Computed values

Calculations on Co2Ni2CuRu2 in #6 with HSE06 yield a net spin moment of 1.17 μB per atom.
With rVV10, we obtain for FeTaNbS6 in P1 (remark: doubtful) an electron effective mass m* of 1.37 m0.
Calculations on Ba2Zn3In2 in #12 with r2SCAN yield a density of states within about 0.4 eV of the Fermi energy of 0.672 states/eV per atom.
Calculations on a (100)-oriented surface of PtGeS in #29 (11.7 Å film) with r2SCAN yield a surface energy per unit area of 1.27 J m⁻².
Calculations on CuIn2AsTe2 in #119 with HSE12 yield a calculated E_g of 0.89 eV.
Calculations on the (110) surface of Ga4SiO8 in C2/m (8.5 Å film) with HSE06 yield an electron affinity of 4.52 eV.
Calculations on a (101)-oriented surface of Zr4PtGa in #124 (8.4 Å film) with r2SCAN yield a surface energy per unit area of 1.77 J m⁻².
With PBEsol, we obtain for a (100)-oriented surface of MoP2 in #36 (9.4 Å film) a vacuum work function of 4.40 eV.
Calculations on a (11-20)-oriented surface of KCaBiI6 in #149 (7.9 Å film) with HSE06 yield a calculated E_g (direct) of 3.148 eV.
With PBEsol, we obtain for a (100) surface slab of Fe2O3 (about 10 Å thick) a unit cell dimension a of 4.804 Å, a lattice constant b of 4.927 Å, a mean nearest-neighbour (NN) spacing of 1.846 Å and a thickness between the outermost atoms of 9.086 Å.
With PBEsol, we obtain for the Sb_Ti defect in corundum-type Ti2O3 (1 in 16) a ΔE_sub of 6.32 eV.
Calculations on CoNiAl5 in #8 with SOGGA11 yield a net spin moment of 0.06 μB per atom.
Calculations on GeS2 in #137 with r2SCAN+D3(BJ) yield a unit cell dimension a of 3.476 Å and a cell parameter along the c axis of 11.01 Å. Experiment gives it a = 3.469, c = 10.975 Å (powder, Rietveld refinement).
Calculations on Sr2CaNAs in #74 with HLE16 yield a calculated widest gap in the density of states around E_F of 1.250 eV and a calculated HOMO-LUMO energy gap ΔE_HL of 1.250 eV.
Calculations on a (110) surface slab of Ti3W2Zn (about 9 Å thick, with Zr for the outermost Ti) with BLYP yield a density of states within about 0.2 eV of the Fermi energy of 1.090 states/eV per atom.
Calculations on Y4PtZn2Al in #166 with HSE06 (remark: doubtful: it includes the strain energy of another functional's geometry) yield an enthalpy of formation of -0.69 eV atom⁻¹.